Calculated properties

compound  space group  system  method  remark  result  expt.
tetragonal BiOI  -  -  r2SCAN+rVV10  -  volume per atom 24.5 Å³/atom  volume 24.16 Å³/atom (diffraction)
Ba2LaSbO6  R-3  ion: Cu, by: interstitial, directions: 1  r2SCAN (on a learned potential's structures, which DFT didn't relax again where its forces were small, with any size correction from that potential's own relaxations)  -  activation energy for interstitial copper hopping 1.26 eV  -
Y2GaSbO7  Imma  -  r²SCAN  -  calculated lowest direct bandgap 3.39 eV  -
3-fold VO beside the dopant in Si-doped HfO2 (6 nm) on SiO2 (3 nm)  -  -  VASP (PBEsol, Makov-Payne)  -  Eb 0.855 eV; memory window 4.31 V; log₁₀(retention time/s) 6.20; log10 erase time (s) -0.376  -
3-fold coordinated VO with a neighboring Sn atom in HfO2 for Δμ(O) = −3 eV  -  -  VASP (PBEsol, Makov-Payne)  -  defect relaxation energy for the first captured electron 1.35 eV; optical trap depth E_opt for the first electron 3.15 eV; U parameter of the defect centre -0.512 eV; Eb 0.393 eV  -
alpha-Na2MoO4  -  -  r²SCAN  -  calculated bandgap energy 4.86 eV  optical gap 4.57 eV (absorption edge from [F(R)hv]^2 plot, UV-Vis diffuse reflectance)
PtPb4  P4/nbm  -  GGA-PBE  -  net magnetization 0.00 μB/atom  -
Pt2Si  I4/mmm  (101) surface  r²SCAN  -  specific surface energy 1.41 J/m^2  -
wurtzite (2H) Al2AsP layer 20 µm thick with a dopant density of 4 × 10^15 cm^-3  -  -  VASP (PBE)  an upper limit  log10 of the tunneling current at the breakdown voltage -20 A/cm²  -
K2Ac2Bi2O  I4/mmm  -  HSE06  -  calculated lowest direct bandgap 0.24 eV  -
GeO2, doped with 10^15.3 cm⁻³ Al and 10^17.8 cm⁻³ Si, grown at 1000 °C with anion share 1 and 10^0 bar of hydrogen, annealed at 950 °C  -  -  HSE (33% exact exchange) with charged-cell correction  hydrogen from H2 or its compound with the anion, whichever gives it the lower chemical potential  acceptor level above the valence band maximum 0.692 eV  -
RhCu6Au  Fm-3m  -  r²SCAN  -  heat of formation -0.01 eV per atom  -
Tl2AlSe2Br  Cccm  -  r2SCAN+rVV10  -  heat of formation -0.86 eV per atom  -
TlAlO2  Ima2  -  HSE06  -  calculated lowest direct bandgap 3.76 eV  -
Ge: germanium with 2 C added and 3 Ge removed, structure 2cd1f1  -  -  Ours   (PBEsol)  -  E − E_initial 0.89 eV  -
CuAsO4  C2/c  -  r2SCAN+rVV10  -  calculated density 4.31 g cm⁻³; energy above the convex hull of competing phases 79 meV per atom; cohesive energy 4.09 eV per atom  -